ZrTa5C6 (space group C2/m) by r2SCAN meta-GGA -> formation energy from the elements -0.8 eV per atom
ordered ScCl$_{1.5}$Br$_{1.5}$ (space group R3, No. 146) by DFT-LDA -> formation energy from the elements -2.2 eV per atom
Sn4S4Se3Te (space group P3m1) by DFT-LDA (remark: doubtful: it includes the strain energy of another functional's geometry) -> formation energy from the elements -0.3 eV per atom
HfWO$_5$ (space group Amm2, No. 38) by DFT (PBE) -> formation energy from the elements -2.7 eV per atom
Ti4S4SeTe3 (space group Pm) by optB88-vdW (remark: doubtful: it includes the strain energy of another functional's geometry) -> formation energy from the elements -1.1 eV per atom
Cu3Bi2PS6 (space group P-3m1) by DFT (PBEsol) -> formation energy from the elements -0.2 eV per atom
HfCo$_2$PdSi$_4$ (space group Pm, No. 6) by DFT (PBE) -> formation energy from the elements -0.4 eV per atom
ordered Sr$_{0.5}$Ca$_{0.5}$ZrO$_3$ (space group P4/mmm, No. 123) by DFT (PBE) -> formation energy from the elements -3.2 eV per atom
Ge$_2$Bi$_2$Te$_5$ (space group Cm, No. 8) by WC (remark: doubtful: it includes the strain energy of another functional's geometry) -> formation energy from the elements -0.1 eV per atom; vs experimental value: Ge2Bi2Te5 (P-3m1): formation enthalpy -210 kJ/mol (powder, 298 K, EMF of concentration cells)
zinc-blende AlN by DFT-LDA -> formation energy from the elements -1.7 eV per atom; vs experimental value: AlN (P63mc): formation enthalpy -76.1 kcal/mol (298 K, dissociation pressure)
ordered Mg$_{0.5}$Zn$_{0.5}$Se (space group P3m1, No. 156) by DFT (PBE) -> formation energy from the elements -1.0 eV per atom
ZrGeO$_4$ (space group Cmmm, No. 65) by LAK (remark: doubtful: it includes the strain energy of another functional's geometry) -> formation energy from the elements -2.7 eV per atom
GaC6 (space group P6/mmm) by DFT-LDA (remark: doubtful: it includes the strain energy of another functional's geometry) -> formation energy from the elements 0.4 eV per atom
In$_2$GaSb$_3$ (space group P3m1, No. 156) by DFT (PBE) -> formation energy from the elements -0.1 eV per atom
BiTlTe$_2$ (space group I4/mcm, No. 140) by WC (remark: doubtful: it includes the strain energy of another functional's geometry) -> formation energy from the elements -0.2 eV per atom
Cs2AgCoF6 (space group Fm-3m) by DFT (PBEsol) -> formation energy from the elements -2.0 eV per atom
ordered NaIn$_{0.5}$Al$_{0.5}$Cl$_3$ (space group P4/mmm, No. 123) by DFT (PBEsol) -> formation energy from the elements -1.2 eV per atom
BaSrZr2O6 (space group Pmm2) by r2SCAN meta-GGA (remark: doubtful: it includes the strain energy of another functional's geometry) -> formation energy from the elements -3.6 eV per atom
ordered In$_{0.75}$Al$_{0.125}$Ga$_{0.125}$Se (space group Amm2, No. 38) by rSCAN (remark: doubtful: it includes the strain energy of another functional's geometry) -> formation energy from the elements -0.6 eV per atom
Co$_5$Pd (space group P$\bar{3}$m1, No. 164) by DFT (PBE) (remark: doubtful: it includes the strain energy of another functional's geometry) -> formation energy from the elements 0.1 eV per atom
LuFe$_3$Al$_2$ (space group P$\bar{6}$2m, No. 189) by DFT (PBE) -> formation energy from the elements -0.3 eV per atom
BiSb$_3$Se$_2$Te$_4$ (space group Pm, No. 6) by PBE+D3(BJ) -> formation energy from the elements -0.2 eV per atom
ZrPt$_7$Si$_8$ (space group Pm, No. 6) by r2SCAN meta-GGA -> formation energy from the elements -0.6 eV per atom
Pb$_3$STe$_2$ (space group I4/mmm, No. 139) by DFT (PBE) (remark: doubtful: it includes the strain energy of another functional's geometry) -> formation energy from the elements -0.4 eV per atom
HoFe3B4O12 (space group R32) by PBE+U -> formation energy from the elements -2.6 eV per atom
ReTe2 (space group Pnma) by r2SCAN meta-GGA (remark: doubtful: it includes the strain energy of another functional's geometry) -> formation energy from the elements 0.0 eV per atom
BaH$_2$ (space group Fm$\bar{3}$m, No. 225) by DFT (PBEsol) -> formation energy from the elements -0.5 eV per atom; vs experimental value: BaH2 (Pnma): formation enthalpy -171.2 kJ/mol (298 K)
Sn$_3$C$_3$Si$_2$ (space group P3m1, No. 156) by PET-OMAD-S (machine-learned potential) (remark: doubtful: it relaxed to a cell whose proportions differ from the given one's by over 8%) -> formation energy from the elements 0.6 eV per atom
ordered In$_{0.8}$Ga$_{0.2}$P (space group Imm2, No. 44) by DFT (PBE) (remark: doubtful: it includes the strain energy of another functional's geometry) -> formation energy from the elements -0.3 eV per atom
Ga2Se2Te (space group R3m) by SevenNet-l3i5 (machine-learned potential) (remark: doubtful: it includes the strain energy of another functional's geometry) -> formation energy from the elements -0.3 eV per atom
Fe3PdPtNi (space group P3m1) by MACE-MPA-0 (machine-learned potential) -> formation energy from the elements 0.0 eV per atom
ordered Sc$_{0.25}$Al$_{0.75}$N (space group Cm, No. 8) by SevenNet-l3i5 (machine-learned potential) -> formation energy from the elements -1.4 eV per atom